Pt4Cd3Al (Fmmm) by vdW-DF3-opt1 -> calculated VBM–CBM gap 0.00 eV
WRu₃Ge₄ (R3) by SCAN+rVV10 -> calculated VBM–CBM gap 0.00 eV
Pd₈Si₂S (C2/m) by HSE -> calculated VBM–CBM gap 0.00 eV
TiAu₃Zn₂ (P4/mmm) by HSE -> calculated VBM–CBM gap 0.00 eV
NiAgCu2Al6 (Cm), (010) surface, 6.2 Å film by HSE -> calculated VBM–CBM gap 0.00 eV
K2SCl4Br2 (I4/m), (101) surface, 11.3 Å film by HSEsol -> calculated VBM–CBM gap 2.76 eV
ordered GeSe₀.₂₅S₀.₂₅Te₀.₅, 2D sheet by rMS-RPBEl -> calculated VBM–CBM gap 0.67 eV
(110)-oriented Rh₂NiAl surface (Fm3̄m), 10.4 Å slab by HSE -> calculated VBM–CBM gap 0.00 eV
SrZn2P2 (P-3m1), (11-20) surface, 6.1 Å film by HSE -> calculated VBM–CBM gap 1.54 eV; vs experiment: bulk SrZn2P2 (P-3m1): band gap = 1.7 eV (powder, diffuse reflectance)
La₂YScO₆ (P6̄m2) by B1WC -> calculated VBM–CBM gap 2.96 eV
(101)-oriented Sc₃Ir₂Zn surface (P4/mmm), 9.1 Å slab by v2-sregTM -> calculated VBM–CBM gap 0.00 eV
(112̄0)-oriented V₂NAs surface (P6₃/mmc), 4.6 Å slab by HSE -> calculated VBM–CBM gap 0.00 eV
RaI4 (P-1) by HISS -> calculated VBM–CBM gap 2.63 eV
Tl5BiTe4, (110) film, about 9 Å thick (on the ordered crystal's own axes), with In for the outermost Tl by HSE -> calculated VBM–CBM gap 1.01 eV
(110)-oriented La₃GaO surface (C2/m), 12.4 Å slab by HSE -> calculated VBM–CBM gap 0.00 eV
Ge₂Si₇C (Cm) by DFT-LDA -> calculated VBM–CBM gap 0.00 eV